We ran optB88-vdW on HfZrSe2Te2 in P2/m and found that its average volume per atom is 29.1 Å³/atom.

When rock-salt lithium hydride is calculated with PET-OMat-S (machine-learned potential), the average volume per atom is 8.0 Å³/atom. Experimentally, it has a volume of 8.16 Å³/atom (diffraction).

We ran PBE on Cd2Zn2Mg2SSe5 in P3m1 and found that its average volume per atom is 26.1 Å³/atom.

We ran PBE+D3(BJ) on BiSbTe3 in R3m and found that its average volume per atom is 32.3 Å³/atom.

We ran PBEsol on ZrHfCo4SiGe3 in Amm2 and found that its average volume per atom is 13.9 Å³/atom.

When MgSiAsP in I212121 is calculated with PBEsol, the average volume per atom is 21.9 Å³/atom.

We ran MACE-MPA-0 (machine-learned potential) on CsZnBP2O8 in P-1 and found that its average volume per atom is 15.3 Å³/atom. Experimentally, CsZnBP2O8 (P-1) has a volume of 14.38 Å³/atom (diffraction).

We ran PBE on KO4I in I41/a and found that its average volume per atom is 18.6 Å³/atom. Experimentally, it has a volume of 17.49 Å³/atom (diffraction).

We ran MACE-MPA-0+D3(BJ) (machine-learned potential) on Sn3SiGe2N8 in Pm and found that its average volume per atom is 14.2 Å³/atom.

When NbHfNO3 in P21 is calculated with PET-OMat-S (machine-learned potential), the average volume per atom is 11.5 Å³/atom.

When ZnSrBaAs2 in P3m1 is calculated with PET-OMat-S (machine-learned potential), the average volume per atom is 30.2 Å³/atom.

We ran EAM (force field) on alpha-tungsten and found that its average volume per atom is 15.9 Å³/atom. In the lab, it shows a volume of 15.85 Å³/atom (diffraction).

We ran PET-MAD-S 1.6 (machine-learned potential) on Ga8ZnPt in C222 and found that its average volume per atom is 18.5 Å³/atom.

We ran r2SCAN on ordered Hf0.5Ti0.5S2 in Cmmm and found that its average volume per atom is 21.1 Å³/atom.

When Mn2Au5 in C2/m is calculated with PBEsol, the average volume per atom is 16.4 Å³/atom. When it is measured, the volume is 16.67 Å³/atom (diffraction).

When TiWV2 in Fm-3m is calculated with PBEsol, the average volume per atom is 14.3 Å³/atom.